DFT results

layered Li2MnO3 [C2/m]
functional: PBEsol+U
largest spin moment on one atom: 2.972 μB
experimental value: ordered moment = 2.29 μB (monoclinic layered honeycomb, single crystal, for Mn, 10 K, single-crystal neutron diffraction)

rhombohedral CrCl3
functional: rev-vdW-DF2
largest spin moment on one atom: 2.842 μB
experimental value: ordered moment = 2.86 μB (single crystal, for Cr, 5.5 K, single-crystal neutron diffraction)

alpha-cristobalite SiO2 [P41212], neutral Si vacancy, 24-atom cell
functional: PBEsol
remark: doubtful
largest spin moment on one atom: 0.768 μB

Ga3Te2Se, Bi dopant on a Se site (site 1 of 2) in a sheet, 16.7% Bi substitution
functional: PBE0@PBE
largest spin moment on one atom: 0.132 μB

Co3Au [Pm-3m], (111) facet, 8.4 Å thick layer
functional: PBE
largest spin moment on one atom: 1.879 μB

Pb6SSe3Te2 [P3m1], In dopant on a Pb site (site 6 of 6), sublattice concentration 1/18
functional: r2SCAN
largest spin moment on one atom: 0.221 μB

ordered Sc0.6In0.2Al0.2N [R3m], Hg dopant on an Al site, sublattice concentration 1/4
functional: revPBE
largest spin moment on one atom: 0.119 μB

MnS [Cmc21]
functional: optB88-vdW
largest spin moment on one atom: 4.068 μB
experimental value: MnS (α, Fm-3m): ordered moment = 5 μB (for Mn, 4.2 K)

antifluorite K2ReCl6 [Fm-3m]
functional: PBE
remark: not the ground state; doubtful
largest spin moment on one atom: 2.199 μB
experimental value: ordered moment = 2.6 μB (for Re, neutron diffraction)

CoTiO3 [R-3]
functional: HSE06
largest spin moment on one atom: 2.600 μB
experimental value: ordered moment = 3.08 μB (for Co, at 1.5 K, by neutron diffraction, on a powder)

H2CrO2 [Cmc21], 2D slab, 1 ML
functional: r2SCAN
remark: not the ground state
largest spin moment on one atom: 2.967 μB

TiMnO3 [R3c]
functional: WC
largest spin moment on one atom: 3.763 μB
experimental value: ordered moment = 3.9 μB (for Mn, at 2 K, by neutron diffraction)

Ni2GeO4 [Fd-3m]
functional: WC
largest spin moment on one atom: 1.548 μB
experimental value: ordered moment = 2.2 μB (spinel, for Ni, neutron diffraction)

NaLiCuW2O8 [P1]
functional: PBE
largest spin moment on one atom: 0.602 μB

Cu2Ti3CrS8 [R-3m]
functional: PBEsol
largest spin moment on one atom: 2.594 μB
energy of mixing from CuTi2S4 and CuCr2S4 in the Fd-3m structure: -0.343 meV/atom

K2PdCl4 [P4/mmm], Ba dopant on a K site, (001)-oriented, in-plane biaxial strain of +0.75%, 1 of 8 sites doped
functional: HSE06
largest spin moment on one atom: 0.184 μB